{"compound": "fcc nickel", "method": "LDA", "density of electronic states g(E) within roughly 0.2 eV on either side of the Fermi level [states/eV per atom]": 1.715, "Fermi velocity averaged over the Fermi surface [10⁵ m/s]": 2.786, "spin polarization P close to the Fermi level [%]": -78.07, "maximum local spin moment [μB]": 0.597, "GH [GPa]": 118.8, "Hill-averaged Young's modulus [GPa]": 310.1, "experimental value": "ordered moment = 0.62 μB (for Ni, neutron scattering), shear modulus = 76 GPa (electroformed), Young's modulus = 210 GPa (298 K)"}
{"compound": "Ga4TeSe2S", "space_group": "No. 156", "system": "(0001) plane strained biaxially by -2.4%", "method": "RPBE+D3", "average volume per atom [A^3/atom]": 25.3}